beta-Sn (space group I4₁/amd), (110) biaxial strain, ε = -1% | r²SCAN | calculated band gap: 0.00 eV; vs observed: unstrained Sn (I41/amd): band gap 0 eV (a metal, no gap)
CsGaPH (space group P3m1) | rMS-RPBEl | calculated band gap: 1.59 eV
CaCu₂Zn₂B (space group P4/mmm) | HSE06 | calculated band gap: 0.00 eV
Ba₂Ca₂P₂O (space group I4/mmm), lattice parameters set to Ba₂Ca₂As₂O values | DD-r2SCANH | calculated band gap: 1.68 eV
MnHfBr₆ (space group R3̄), lattice parameters set to MnPtBr₆ values | HSE06 | calculated band gap: 3.62 eV
Y₂ZnIn (space group Fm3̄m) | HSE06 | calculated band gap: 0.00 eV
ZrSn₂S₃Se₃ (space group P3m1), lattice parameters set to ZrPt₂S₃Se₃ values | GW (G0W0@r2SCAN) | calculated band gap: 0.64 eV
CaNi2Si (space group Pmmn) | HSE06 | calculated band gap: 0.00 eV